First-principles data

[r2SCAN] Y₂ZnIn₂ [C2/m, #12]: log moment slope with log volume = 0.06, hydrostatic bulk modulus = 67.3 GPa
[r²SCAN + SOC] BaCa₂MoN₄ [Pmn2₁, #31]: valence spin splitting = 0.00 meV, valence spin splitting coefficient α = 0.12 eV Å, conduction spin splitting = 0.00 meV
[HSE06] KH2PO4 [P21/c]: calculated least direct gap = 7.37 eV, calculated band gap with spin-orbit coupling = 7.31 eV [experiment: KH2PO4 (tetragonal paraelectric, I-42d): band gap 7.6 eV]
[r2SCAN] KHTeOF4 [P21]: formation energy = -2.18 eV per atom
[r2SCAN] MnIr₅ [Cmmm, #65]: calculated band gap = 0.00 eV
[r2SCAN] V₃AuC₂ [P6₃/mmc, #194]: mean Bader charge (V) = 1.42 e, mean Bader charge (Au) = -0.81 e, mean Bader charge (C) = -1.73 e
[r2SCAN] ZrPt6Al [P4/mmm]: volume = 15.5 Å³ per atom
[r2SCAN] NaScSiO₄ [Pnma, #62]: distance to the next valence band = 0.00 eV
[r2SCAN] YHf₄Rh₅ [P4/mmm, #123]: field gradient Vzz (Y) = -9.47 ×10²¹ V/m², field gradient's asymmetry (Y) = 0.00
[r2SCAN] Pt₅Be₄Zn [P4/mmm, #123]: resistivity times mean free path along worst axis = 16.2 ×10⁻¹⁶ Ω m²
[r2SCAN] Sr₂CaMg₅ [I4/mmm, #139]: formation energy = -0.02 eV per atom
[r²SCAN+rVV10] C₂₀H₁₀O₂ [C2/c, #15]: formation energy = -0.06 eV per atom